DFT results

compound, symmetry, system, observed, method, remark, result
Hg₂STe₄Zn₃, "R3m, rhombohedral", in the unit cell of Cd₃Hg₂STe₄, -, HISS, -, calculated E_g (direct) 0.672 eV
HfRh₆Sn, "P4/mmm, tetragonal", -, -, mBEEF, -, E_f -0.6 eV/atom
H₆KMnNa, "P4₂/mmc, tetragonal", -, -, GGA-PBEsol, -, directionally averaged hole effective mass (harmonic mean) 1.872 m0; Voigt–Reuss–Hill shear modulus 7.52 GPa; Young's modulus E in the Hill approximation 19.88 GPa; highest Γ-point phonon frequency of the simulation cell 1727 1/cm; largest atomic spin magnetic moment 2.973 μ_B; energy per atom referenced to the F4̄3m atomic arrangement 1.454 meV per atom
Ba₂H₂S, "I4/mmm, tetragonal", -, -, SCAN0, -, calculated band gap E_g 4.3 eV
Nb₂O₈Pb₃, "R3̄m, rhombohedral", in the unit cell of Ba₃Nb₂O₈, -, DFT-LDA, doubtful, directionally averaged hole effective mass (harmonic mean) 3.285 m0
BaCl₆Si, "Fm3̄m, cubic", -, -, PET-MAD-S 1.6 (machine-learned potential), -, lowest Γ-point phonon frequency excluding acoustic modes (imaginary reported as negative) -47.09 1/cm
InRh₆V, "P4/mmm, tetragonal", -, -, r²SCAN, -, B_0 238 GPa
ordered Hf₀.₂Ti₀.₈Se₂, "P3̄m1, trigonal", -, -, r2SCAN+D3(BJ), -, volume per atom 22 Å³ per atom
PbRu₂S₆, "P3̄1m, trigonal", -, -, PBEsol+DMFT, -, largest screened d-shell local moment in the paramagnetic phase 0.000 μ_B; maximum instantaneous local moment of a d shell 1.390 μ_B
CuSn₂V, "P4/mmm, tetragonal", -, -, N12, not the ground state; doubtful, E_f 0.0 eV/atom
Co₆Sc₄TaZr, "I4/mmm, tetragonal", -, -, HSE12s, -, volume per atom 17 Å³ per atom
MnPt2PdCo2, P4mm, -, -, SevenNet-l3i5 (machine-learned potential), -, volume per atom 13 Å³ per atom
Ag₆TiY₂, "P6/mmm, hexagonal", -, -, HSE, -, calculated band gap E_g 0.0 eV
6R-Se₂Ta, -, -, Se2Ta (P63/mmc): volume = 21.58 Å³/atom (diffraction), rev-vdW-DF2, -, volume per atom 22 Å³ per atom
ordered Cd₀.₇₅Hg₀.₂₅S, "R3m, rhombohedral", -, -, MN15, -, calculated band gap E_g 2.8 eV
Ni₄Ta₃, "I4/mmm, tetragonal", -1% uniaxial deformation along [100], -, r²SCAN, -, volume per atom 14 Å³ per atom